Simulation summary

NaI (sodium iodide) (space group Fm3̄m), at 1 GPa
functional: GW (G₀W₀@PBE)
theoretical VBM–CBM gap: 5.76 eV
measured: NaI (Fm-3m) at ambient pressure: optical gap = 5.6 eV (lowest absorption peak)

AlB₂N₃ (space group I4̄m2), biaxially strained by -1.6% in the (001) plane
functional: MS2
theoretical VBM–CBM gap: 3.45 eV

Li₃As (lithium arsenide) (space group Fm3̄m)
functional: revPBE+D3(BJ)+SOC
theoretical VBM–CBM gap: 1.29 eV

antifluorite Li2S (space group Fm-3m)
functional: GW (G₀W₀@PBE)
theoretical VBM–CBM gap: 5.09 eV